{"compound": "monoclinic NiRu2", "space_group": "#12", "system": "-1.5% biaxial (001) strain at constant perpendicular cell length", "method": "PBEsol", "⟨dNN⟩ [Å]": 2.512, "minimum first-shell distance around Ru [Å]": 2.514, "longest Ru bond length in the first coordination shell [Å]": 2.622}
{"compound": "GeSi3", "space_group": "P3m1", "system": "-3% biaxial strain in the (0001) plane", "experiment": "Si0.75Ge0.25 (diamond-type random alloy, Fd-3m): highest zone-centre phonon 502 cm⁻¹ (film, 300 K, Raman scattering)", "method": "r2SCAN", "remark": "without LO-TO splitting", "highest-frequency Γ mode without LO–TO splitting [cm^-1]": 530}
{"compound": "L12 AuCu3", "space_group": "#221", "system": "at the lattice parameters of Co3Au", "experiment": "unstrained AuCu3 (Pm-3m): Debye temperature 284 K", "method": "EAM (force field)", "longitudinal acoustic velocity (polycrystalline average) [km s⁻¹]": 3.439, "polycrystalline transverse sound velocity [km s⁻¹]": 1.631, "Debye temperature (elastic) [K]": 234.7}
{"compound": "trigonal ordered In0.5Ga0.25Al0.25O", "space_group": "#164", "method": "PBEsol", "B0 [GPa]": 153}
{"compound": "orthorhombic MoTi3N2", "space_group": "#44", "method": "PET-OMAD-S (machine-learned potential)", "wavenumber of the lowest-lying optical phonon at the Brillouin zone centre (negative if imaginary) [cm^-1]": 197.2}
{"compound": "tetragonal barium calcium tungsten oxide", "space_group": "#87", "system": "-3% equibiaxial strain in (110)", "method": "vdW-DF", "remark": "doubtful", "directional harmonic mean hole mass ⟨1/mh*⟩⁻¹ [m0]": 2.121}
{"compound": "hexagonal lanthanum sesquioxide", "space_group": "#191", "system": "-2% equibiaxial strain in (0001)", "method": "PBE", "strain energy [meV per atom]": 10.08, "average in-plane normal stress (+ tensile, − compressive) [GPa]": -3.530}
{"compound": "monoclinic silicon(IV) oxide", "space_group": "#9", "system": "+2% uniaxial strain parallel to [010]", "method": "PBE", "longest O bond length in the first coordination shell [Å]": 1.627, "average strain perpendicular to the loading direction [%]": 0.020}
{"compound": "hexagonal NiCoFe2", "space_group": "#187", "method": "PBE", "density of states N(E) averaged over approximately EF ± 0.2 eV [states/eV per atom]": 1.398, "average Fermi velocity [10⁵ m/s]": 2.212, "spin polarisation near the Fermi level [%]": -7.34, "largest single-site spin moment (m_max) [Bohr magnetons]": 2.082}
{"compound": "monoclinic Pd4TaCaP4", "space_group": "#12", "method": "r2SCAN", "density of states N(E) averaged over approximately EF ± 0.2 eV [states/eV per atom]": 0.222}
{"compound": "hexagonal VWSe2Te2", "space_group": "#187", "method": "LDA", "remark": "doubtful: it includes the strain energy of another functional's geometry", "ΔEf [eV/atom]": -0.4}
{"compound": "2H-Si0.5Ge0.5", "experiment": "Si0.5Ge0.5 (alloy, amorphous): optical gap 1.45 eV (film, hydrogenated a-Si,Ge:H, about 50 at.% Ge, glow discharge, Tauc plot)", "method": "SCAN", "theoretical bandgap [eV]": 0.7}
{"compound": "monoclinic Sn2Si4CGe5", "space_group": "#8", "system": "at 4 GPa", "method": "PBE", "density of states N(E) averaged over approximately EF ± 0.4 eV [states/eV per atom]": 0.133}
{"compound": "trigonal MoCrN2", "space_group": "#164", "system": "+1.5% uniaxial strain parallel to [1-100]", "method": "r2SCAN", "density of states N(E) averaged over approximately EF ± 0.2 eV [states/eV per atom]": 0.637, "average Fermi velocity [10⁵ m/s]": 4.554}
{"compound": "orthorhombic V2HfSi6", "space_group": "#21", "method": "PET-OMAD-S (machine-learned potential)", "remark": "without LO-TO splitting", "highest-frequency Γ mode without LO–TO splitting [cm^-1]": 418}
{"compound": "tetragonal GeAs2S2Te2", "space_group": "#119", "system": "at the lattice parameters of GeSb2S2Te2", "method": "PBEsol", "remark": "doubtful", "density of states N(E) averaged over approximately EF ± 0.2 eV [states/eV per atom]": 0.356}